crystal & symmetry & system & theory & remark & result & experiment \\
\hline
NbMoCN & P3m1 & neutral Mo-on-Nb antisite, 36-atom cell, from the pure elements & PET-MAD-S 1.6 (machine-learned potential) & - & formation energy 1.4 eV & - \\
trigonal ordered Sn0.25Ge0.75 & P3m1 & V_Sn^{×} center, 36-atom cell, Ge-rich growth conditions & PET-OMat-S (machine-learned potential) & - & formation energy 2.3 eV & - \\
orthorhombic ordered Ta0.25Nb0.75O2 & Cmmm & - & MACE-MPA-0 (machine-learned potential) & - & volume 12 Å³/atom & - \\
rhombohedral GaAlAsSb & R3m & ε_biaxial = +2%, strain plane (0001) in the ordered-cell basis & DFT (PBE) & - & calculated gap between filled and empty levels 0.180 eV; calculated widest gap near the Fermi level 0.217 eV & - \\
rhombohedral ordered GaTe0.5Se0.5 & R3m & free-standing 2D crystal, number of layers: 3 & r2SCAN+rVV10 & doubtful & electron affinity 4.7 eV & - \\
monoclinic Hf4CN3 & C2/m & - & PET-OMat-S (machine-learned potential) & - & bulk modulus 250 GPa & - \\
Hf3ZrCN3 & R3m & (11-20) surface, 4.9 Å film & r2SCAN meta-GGA & - & density of states within about 0.2 eV of the Fermi level 0.506 states/eV per atom & - \\
trigonal HfZrS3Se & P3m1 & V_S^{×} center (site 2 of 3), supercell of 24 atoms & DFT (PBE) & - & largest spin moment on one atom 0.000 μB & - \\
trigonal WMoSSe3 & P3m1 & V_S^{×} center (next to 3 Mo), supercell of 36 atoms & rev-vdW-DF2 & - & calculated widest gap near the Fermi level 0.282 eV; calculated gap between filled and empty levels 0.000 eV & - \\
MgZn3O4 & Pmm2 & P substituting for O (next to 1 Mg and 3 Zn), 1 in 16 & HSE06@PBE & - & calculated gap between filled and empty levels 1.046 eV; net spin moment of the cell 1 μB; largest spin moment on one atom 0.240 μB & - \\
orthorhombic ordered Sn0.5Ge0.5Se & Pmc21 & free-standing 2D crystal, number of layers: 2 & HSE06@PBE & - & calculated smallest direct gap 1.502 eV & - \\
In6Se5S & - & free-standing 2D crystal & DFT (PBEsol) & - & lattice constant a 6.856 Å; lattice constant b 11.88 Å; mean distance to the nearest neighbour 2.597 Å; height between the outermost atoms 5.371 Å; mean distance from S to its 3 nearest neighbours 2.526 Å & - \\
tetragonal ordered Sc0.75In0.25N & P4/mmm & - & DFT (PBEsol) & - & lattice constant a 3.185 Å; lattice constant c 9.075 Å & - \\
ceria (CeO2) & Fm-3m & - & HSE06 hybrid DFT & - & calculated smallest direct gap 3.745 eV & smallest direct gap = 3.27 eV (cubic fluorite, powder, UV-vis absorption) \\
bcc Fe & Im-3m & Mn substituting for Fe, 6.25% Mn & DFT (PBEsol) & - & density of states within about 0.4 eV of the Fermi level 0.980 states/eV per atom; spin polarisation near the Fermi level 35.82 %; net spin moment of the cell 32.47 μB; largest spin moment on one atom 2.319 μB & - \\
SrRuBi2 & C2/m & neutral Bi vacancy (8-fold site), 32-atom cell, from the pure elements & DFT (PBEsol) & doubtful & formation energy 1.1 eV & - \\
anti-K2NiF4-type Ca4Bi2O & - & (100) surface, 4.7 Å thick film & DFT-LDA & - & calculated band gap 1.1 eV & - \\
tetragonal AlAsO4 & I-4 & O_i^{×} center, supercell of 30 atoms & DFT (PBEsol) & - & largest shift of a host atom 0.774 Å & - \\
BiSb3 & R3m & (11-20) surface, 4.4 Å film & DFT (PBE) & doubtful: it includes the strain energy of another functional's geometry & surface energy 0.3 J/m2 & - \\
hcp Mg & P63/mmc & neutral N interstitial, 36-atom cell & r2SCAN meta-GGA & - & largest shift of a host atom 0.098 Å & - \\
beta-Sn3N4 & P63/m & - & PET-OMat-S (machine-learned potential) & - & volume 17 Å³/atom & - \\
orthorhombic LiCl & Immm & Zn_Li center, +1.5% (110) epitaxial strain, dopant fraction 1/27 & DFT (PBEsol) & - & lattice constant a 3.582 Å; lattice constant b 3.632 Å; lattice constant c 5.137 Å; mean distance from the doped site to its 6 nearest neighbours 2.679 Å; change in volume per atom 0.795 % & - \\
B2 NiAl & Pm-3m & (110) surface, 12.3 Å film & DFT (PBEsol) & doubtful: it includes the strain energy of another functional's geometry & surface energy 1.9 J/m2 & - \\
hexagonal HfMoN2 & P-6m2 & (11-20) surface, 8.9 Å thick film & PET-OMat-S (machine-learned potential) & - & surface energy 1.0 J/m2 & - \\
rhombohedral InF3 & R-3c & Sn_In center, 25% Sn-doped & DFT (PBE) & - & calculated widest gap near the Fermi level 3.399 eV; calculated gap between filled and empty levels 0.000 eV & undoped InF3 (R-3c): band gap = 8.2 eV \\
rhombohedral Na3AuS2 & R-3c & As_S center, 12.5% As-doped & DFT (PBEsol) & - & net spin moment of the cell 0.999 μB; largest spin moment on one atom 0.276 μB & - \\
trigonal HfSTe & P-3m1 & - & PBE+D3(BJ) & - & density of states within about 0.4 eV of the Fermi level 0.274 states/eV per atom & - \\
orthorhombic GaB2N3 & Imm2 & (100) surface, 8.2 Å thick film & HSE06@PBE & - & calculated band gap 3.5 eV & - \\
cubic CsKMnH6 & F-43m & - & DFT (PBEsol) & - & bulk modulus 15 GPa & - \\
monoclinic ordered Cs0.2K0.8 & C2/m & - & optB86b-vdW & - & density of states at the Fermi level 0.865 states/eV per atom & - \\
rhombohedral ordered Mg0.8Zn0.2O & R-3m & V_Mg^{×} center (site 2 of 2), supercell of 40 atoms & DFT (PBE) & - & largest spin moment on one atom 0.243 μB & - \\
tetragonal SrPbHfTiO6 & I-4 & - & SevenNet-0 (machine-learned potential) & - & volume 13 Å³/atom & - \\